We ran HSE06 on trigonal Li2NaSb2Y in P-3m1 and found that its theoretical energy band gap is 0.33 eV. When rhombohedral Ca2SSe4Zn3 in R3m is calculated with LDA, the theoretical energy band gap is 1.58 eV. We ran HISS+SOC on Ga5AlPAs5 in P3m1 and found that its theoretical energy band gap is 1.69 eV. We ran HSE06 on brookite TiO2 in Pbca (+0.8% uniaxial strain along [001]) and found that its theoretical direct band gap is 3.884 eV. In experiments on unstrained TiO2 (brookite, Pbca), the band gap is 3.0 eV. We ran GLLB-SC on Al5BN6 in P31m (+1% uniaxial strain along [0001]) and found that its theoretical direct band gap is 6.913 eV. When monoclinic LiLu3Na2S6 in C2/m is calculated with PBEsol, the directional harmonic mean hole mass ⟨1/m_h*⟩⁻¹ is 0.483 m_e, the Hill shear modulus is 34.56 GPa, the Hill Young's modulus E_H is 84.78 GPa, the maximum phonon frequency at Γ (simulation cell) is 287.3 cm⁻¹, the ΔH_mix relative to LiLuS2 (R-3m) and NaLuS2 (R-3m) is 10.22 meV atom⁻¹ and the Poisson's ratio (Hill) is 0.227. We ran PET-OMat-S (machine-learned potential) on tetragonal CGaLa2Ni in P4/mmm and found that its min. optical phonon freq. at Γ (imag. as negative) is 38.64 cm⁻¹. We ran PBEsol on tetragonal CLaSi2V2 in P4/mmm and found that its volume is 15.1 Å³/atom. When rhombohedral ordered Mg0.4Cd0.6S0.4Se0.6 in R3m is calculated with HISS, the theoretical direct band gap is 2.438 eV. We ran PBEsol on tetragonal BrLa3O4 in P4/mmm and found that its theoretical energy band gap is 2.80 eV. When SiO2 in C2 (-1.6% biaxial strain in the (010) plane) is calculated with HISS (remark: without LO-TO splitting), the highest phonon wavenumber at q = 0 (without LO–TO splitting) is 1269 cm⁻¹. In the lab, unstrained SiO2 (rutile (stishovite), P42/mnm) shows a highest zone-centre phonon of 967 cm⁻¹ (Raman scattering). We ran HISS+SOC on tetragonal ordered Mg0.5Cd0.5Cu in I4/mmm (on the lattice of MgAgCu2) and found that its electronic density of states near the Fermi level (within about 0.2 eV) is 0.243 states/eV per atom and its ⟨v_F⟩ is 13.39 10⁵ m/s. We ran r2SCAN on Mg2SiO4 in Fd-3m and found that its unit cell dimension a is 8.062 Å, its density is 3.567 g/cc, its average nearest-neighbor distance is 1.778 Å and its average distance from Si to its 4 nearest neighbors is 1.664 Å. As measured, it has a = 8.09 Å (spinel) and a density of 3549 kg/m³, or 3.549 g/cm³ (spinel). We ran PET-OMAD-S (machine-learned potential) on SrSbN in P21/m and found that its maximum phonon frequency at Γ (simulation cell) is 650.7 cm⁻¹. We ran PBEsol on tetragonal AgAl3Ni2 in P4/mmm and found that its ρ_0λ along c is 9.326 10⁻¹⁶ Ω m². We ran PBEsol on orthorhombic Al2GaN4Y in Pmm2 (remark: without LO-TO splitting) and found that its highest phonon wavenumber at q = 0 (without LO–TO splitting) is 699 cm⁻¹.